Simulation summary

Ni$_{3}$Zn$_{3}$GaBi [Amm2, #38]; PBEsol; atomic volume 14 A^3/atom
Mg$_{2}$Zn$_{4}$S$_{5}$Se [P3m1, #156]; PBE; atomic volume 22 A^3/atom
Cr2GaC MAX phase [P63/mmc], +3% uniaxial strain along [1-100]; MACE-MPA-0 (machine-learned potential); atomic volume 11 A^3/atom
CrMoN$_{2}$ [P6$_{3}$/mmc, #194], +1.2% (0001) biaxial strain; r²SCAN; atomic volume 9 A^3/atom
ordered Hf$_{0.25}$Zr$_{0.75}$S$_{2}$ [Cmmm, #65]; PBEsol; atomic volume 19 A^3/atom
CuBS2 [I-42d]; PET-OMat-S+D3(BJ) (machine-learned potential); atomic volume 14 A^3/atom
ZnCrF$_{6}$ [R-3, #148]; PET-OMat-S (machine-learned potential); atomic volume 13 A^3/atom
Li$_{2}$ZrTeO$_{6}$ [R3, #146]; MACE-MPA-0+D3(BJ) (machine-learned potential); atomic volume 11 A^3/atom [expt.: volume 10.70 Å³/atom (diffraction)]
Zn2SeTe [P-6m2]; PBE; atomic volume 22 A^3/atom
Ti4Nb2CN5 [P-3m1]; PBEsol; atomic volume 10 A^3/atom
Cu$_{6}$PbO$_{5}$ [I4mm, #107]; MACE-MPA-0 (machine-learned potential); atomic volume 13 A^3/atom
AgCu$_{5}$Sn$_{6}$ [P-3m1, #164]; PET-OMAD-S (machine-learned potential); atomic volume 19 A^3/atom